{"compound": "tetragonal Bi2MnCa", "space_group": "#119", "system": "ε_[100] = +3%, uniaxial", "method": "DFT-PBE", "total magnetic moment per atom [μ_B/atom]": 0.00}
{"compound": "tetragonal NbTiN2", "space_group": "#123", "system": "biaxial ε_∥ = +1.5%, (001) plane", "method": "revTPSS", "density of states N(E) averaged over approximately E_F ± 0.2 eV [states/eV per atom]": 0.475, "average Fermi velocity [10⁵ m/s]": 7.720}
{"compound": "orthorhombic LaSbN2Br2", "space_group": "#25", "method": "DFT-PBEsol", "remark": "doubtful: it includes the strain energy of another functional's geometry", "heat of formation [eV/atom]": -0.57}
{"compound": "trigonal InScGeS", "space_group": "#156", "method": "RPBE", "computed band gap [eV]": 0.00}
{"compound": "WMoS2Se2", "space_group": "P-6m2", "method": "PBE+D3(BJ)", "lowest zone-center optical phonon frequency (negative if imaginary) [1/cm]": 29.51}
{"compound": "orthorhombic SnAlFe2La2", "space_group": "#62", "method": "DFT-PBE", "a-axis lattice constant [Å]": 7.486, "b-axis length [Å]": 4.189, "cell parameter along the c axis [Å]": 16.51}
{"compound": "alpha-GeTe", "system": "pressure: 1.5 GPa", "method": "PBEsol0", "remark": "doubtful: the k-points may have missed a band edge, or a crossing of bands", "computed band gap [eV]": 1.18, "measured": "GeTe (R3m) at ambient pressure: optical gap = 0.8 eV (crystalline, approximate absorption edge, probably Burstein-shifted above the true gap)"}
{"compound": "orthorhombic BiGaNi6", "space_group": "#25", "method": "rSCAN", "density of states N(E) averaged over approximately E_F ± 0.2 eV [states/eV per atom]": 0.753}
{"compound": "Zn4InGaO7", "space_group": "P63/mmc", "system": "+2.4% biaxial strain in the (0001) plane", "method": "HSE03", "computed band gap [eV]": 2.34, "measured": "Zn4InGaO7 (amorphous): optical gap = 2.85 eV (298 K, nominal target composition, film Zn content differs, Tauc plot)"}
{"compound": "orthorhombic Ag3InO2", "space_group": "#67", "method": "DFT (LDA)", "density of states N(E) averaged over approximately E_F ± 0.4 eV [states/eV per atom]": 0.133}
{"compound": "tetragonal Au8O3S", "space_group": "#111", "system": "biaxial ε_∥ = -0.8%, (001) plane", "method": "DFT (LDA)", "electron effective mass m* [m_0]": 0.61}
{"compound": "In3Ga2PAs4", "space_group": "Imm2", "system": "+2.25% shear strain between [001] and [010]", "method": "PET-MAD-S 1.6+D3(BJ) (machine-learned potential)", "elastic strain energy [meV atom⁻¹]": 1.592, "shear stress component [GPa]": 0.930}
{"compound": "W3Mo2N5", "space_group": "P-6m2", "system": "+0.8% uniaxial strain along [11-20]", "method": "PET-MAD-S 1.6 (machine-learned potential)", "elastic strain energy [meV atom⁻¹]": 0.677, "σ (uniaxial, tension positive) [GPa]": 2.855}
{"compound": "Ge5SnN8", "space_group": "Pm", "method": "DFT-PBEsol", "remark": "doubtful", "heat of formation [eV/atom]": -0.05}
{"compound": "rhombohedral CrTa4C5", "space_group": "#166", "method": "PET-OMat-S (machine-learned potential)", "atomic volume [Å³ per atom]": 10.8}
{"compound": "CoFe", "space_group": "Cmmm", "system": "-1% uniaxial strain along [001]", "method": "MEAM (force field)", "atomic volume [Å³ per atom]": 11.4, "measured": "unstrained CoFe (Pm-3m): volume = 11.66 Å³/atom (diffraction)"}
{"compound": "monoclinic Au2NaLa3O6", "space_group": "#12", "method": "LAK", "remark": "doubtful: it includes the strain energy of another functional's geometry", "heat of formation [eV/atom]": -2.67}
{"compound": "trigonal ordered CuIn0.5Al0.5Se2", "space_group": "#164", "method": "r2SCANh", "computed band gap [eV]": 1.57}
{"compound": "trigonal MoNbN2", "space_group": "#156", "method": "DFT-PBEsol", "density of states N(E) averaged over approximately E_F ± 0.2 eV [states/eV per atom]": 0.608}
{"compound": "cubic ZnMn3N", "space_group": "#221", "method": "revPBE", "remark": "not the ground state; doubtful: it includes the strain energy of another functional's geometry", "heat of formation [eV/atom]": -0.27}
{"compound": "cubic ZrLu3N4", "space_group": "#221", "method": "PET-OMAD-S (machine-learned potential)", "lowest zone-center optical phonon frequency (negative if imaginary) [1/cm]": 144.5}
{"compound": "zincblende ZnO", "system": "pressure: 3 GPa", "method": "PBE0@PBE", "computed band gap [eV]": 3.09, "measured": "ZnO (zinc blende, F-43m) at ambient pressure: band gap = 3.27 eV"}
{"compound": "rhombohedral ZnBaSeTe", "space_group": "#160", "method": "DFT-PBE", "atomic volume [Å³ per atom]": 30.1}
{"compound": "Ga2NAs", "space_group": "P-4m2", "method": "DFT-PBE", "c44 [GPa]": 65.62, "Hill-averaged Poisson ratio": 0.292, "H_V (empirical estimate) [GPa]": 6.796, "longitudinal acoustic velocity (polycrystalline average) [km s⁻¹]": 5.260, "polycrystalline shear wave velocity [km s⁻¹]": 2.852, "θ_D^el [K]": 367.5}
{"compound": "cubic Ag2O", "space_group": "Pn-3m", "system": "-0.8% biaxial strain in the (001) plane", "method": "B3LYP", "computed E_g (direct) [eV]": 1.559, "measured": "Ag2O (Pn-3m): band gap = 1.46 eV (p-type)"}
{"compound": "tetragonal Sn2LaKO6", "space_group": "#123", "system": "+2% [001] uniaxial strain, lateral dimensions fixed", "method": "DFT-PBEsol", "electron effective mass m* [m_0]": 0.19}
{"compound": "monoclinic ordered Ge0.25Si0.75O2", "space_group": "#5", "system": "biaxial ε_∥ = +1.2%, (001) plane", "method": "rigid-ion Morse (force field)", "atomic volume [Å³ per atom]": 15.0}
{"compound": "tetragonal ordered Sn0.2Si0.8C", "space_group": "#119", "system": "+5.4% shear deformation between [100] and [001]", "method": "DFT-PBE", "remark": "without LO-TO splitting", "highest-frequency Γ mode without LO–TO splitting [1/cm]": 867}
{"compound": "MgZnSe2", "space_group": "R3m", "method": "DFT-PBE", "c13 [GPa]": 34.21, "c33 [GPa]": 86.61, "c44 [GPa]": 13.44}
{"compound": "cubic PtLaSb", "space_group": "#216", "method": "PET-OMat-S (machine-learned potential)", "atomic volume [Å³ per atom]": 26.9}
{"compound": "orthorhombic PdPtGeSi", "space_group": "#26", "method": "MACE-MPA-0 (machine-learned potential)", "remark": "without LO-TO splitting", "highest-frequency Γ mode without LO–TO splitting [1/cm]": 331}
{"compound": "ThGa", "space_group": "Pnma", "method": "rVV10+SOC", "heat of formation [eV/atom]": -0.52}